Calculated properties

1. Sr₂Ag₂S₂Se (space group C2/m): PBEsol enthalpy of formation -1.2 eV atom⁻¹
2. Ti₃Pd₅ (space group P4/mmm), ε_biax = -1.6% in the (110) plane: PBEsol lowest optical phonon frequency at Γ (imaginary shown as negative) 62.77 cm^-1
3. SrAuAs (space group P6₃/mmc): PET-OMAD-S (machine-learned potential) G_VRH 35.75 GPa, Hill Young's modulus EH 90.07 GPa, stiffness matrix element C11 144.7 GPa, stiffness matrix element C12 56.53 GPa, stiffness matrix element C13 31.05 GPa, stiffness matrix element C33 75.26 GPa
4. YAsO₃ (space group R3m), lattice parameters set to InAsO₃ values: PBEsol calculated lowest direct bandgap 4.443 eV
5. Pb2Zn2STe2Se (space group Pm): r2SCAN+SOC enthalpy of formation -0.5 eV atom⁻¹
6. MoF2Cl2 (space group P2/c), at 4.5 GPa: GW (G0W0 from HSE06) calculated band-gap energy 2.8 eV
7. MgGeP2 (space group I-42d), -2% biaxial strain in the (100) plane: r2SCAN+D3(BJ)-ATM calculated band-gap energy 1.6 eV [lab value: unstrained MgGeP2 (sphalerite, F-43m): band gap = 2.0 eV]
8. GeV2C2Sn (space group P3m1): r2SCAN (remark: without LO-TO splitting) ω_max(Γ) 595 cm^-1
9. SnTiSiGeO7 (space group P1): r2SCAN+rVV10 calculated band-gap energy 1.8 eV
10. K₂ZnSiS₄ (space group I-4): mBEEF enthalpy of formation -1.2 eV atom⁻¹
11. Sn3CuO4 (space group Amm2): rVV10 mean density of states in a window of roughly ±0.2 eV centred on EF 0.204 states/eV per atom, G_VRH 21.23 GPa, Hill Young's modulus EH 53.09 GPa, Poisson's ratio νH in the Hill approximation 0.251
12. Sr₂CuInO₃S (space group P4/nmm): r2SCAN+D3(BJ) calculated band-gap energy 1.2 eV [lab value: band gap = 2.29 eV (powder, diffuse reflectance)]